Computed values

Ba2CoKN (P4/mmm, #123) was studied in BEEF-vdW, where its density of states within about 0.2 eV of the Fermi energy equals 0.858 states/eV per atom, its C11 equals 48.87 GPa, its C12 equals 5.99 GPa, its C13 equals 16.45 GPa, its C33 equals 126.2 GPa and its C44 equals 14.22 GPa.

C14H8N2 (P21, #4) (at p = 3 GPa) was studied in PET-MAD-S 1.6+D3(BJ) (machine-learned potential) (remark: without LO-TO splitting), where its highest phonon wavenumber at q = 0 (without LO–TO splitting) equals 3267 cm⁻¹.

Ti2Pt3S3Se7 (P3m1) was studied in rev-vdW-DF2, where its mean atomic volume equals 20.7 Å^3/atom.

Ca2In6Cd (P-3m1, #164) was studied in HSE06, where its density of states within about 0.2 eV of the Fermi energy equals 0.334 states/eV per atom.

Within r2SCAN, Hf5C4O (R-3m) is found to have a theoretical density of 12.79 g/cm3, a mean nearest-neighbour distance of 2.271 Å, a length of lattice vector a of 3.281 Å, a unit cell dimension c of 39.95 Å and an average nearest-neighbor distance at the 6-coordinate Hf site of 2.317 Å.

Within MACE-MPA-0 (machine-learned potential), PuGa2 (P6/mmm, #191) is found to have an E_f of -0.48 eV atom⁻¹. In experiments on it, the formation enthalpy is -189.9 kJ/mol (solution calorimetry).

Ag2Ge3 (P63/mmc, #194) was studied in LDA (remark: doubtful: it includes the strain energy of another functional's geometry), where its E_f equals 0.26 eV atom⁻¹.

Within r2SCAN, InBN2 (P-3m1) (remark: doubtful: it relaxed to a cell whose proportions differ from the given one's by over 8%) is found to have an E_f of 0.40 eV atom⁻¹.

Nb2Au (C2/m) was studied in HISS, where its calculated E_gap equals 0.00 eV.

Within PET-OMAD-S+D3(BJ) (machine-learned potential), AgCd2GaS4 (Pmn21) is found to have a mean atomic volume of 22.1 Å^3/atom. Measurements on AgCd2GaS4 (Pmn21) find a volume of 23.30 Å³/atom (293 K, diffraction).

Within r2SCAN+D3(BJ), C3H7PO2 (P-1, #2) (at p = 4 GPa) is found to have a mean atomic volume of 8.1 Å^3/atom.

CrSCl (Pmmn) was studied in HSE06, where its net magnetic moment μ equals 1.00 μ_B/atom.

Fe4Al3 (I4/mmm) was studied in PET-OMat-S (machine-learned potential), where its E_f equals -0.23 eV atom⁻¹.

rock-salt CaO (Fm-3m) was studied in PBEsol, where its calculated direct gap E_g,dir equals 3.923 eV. When CaO (Fm-3m) is measured, the smallest direct gap is 6.88 eV (NaCl structure, 2 K, at X).

Within PET-OMat-S (machine-learned potential), TaMnNiRh (I-4m2, #119) (uniaxially strained by +0.75% along [001]) is found to have a ΔE vs. the undeformed cell of 0.282 meV atom⁻¹ and a longitudinal stress in uniaxial tension (+) or compression (−) of 0.877 GPa.

Within r2SCAN+rVV10, tin ditelluride (P63mc, #186) (uniaxially strained by +3% along [0001]) is found to have a density of states within about 0.2 eV of the Fermi energy of 0.370 states/eV per atom.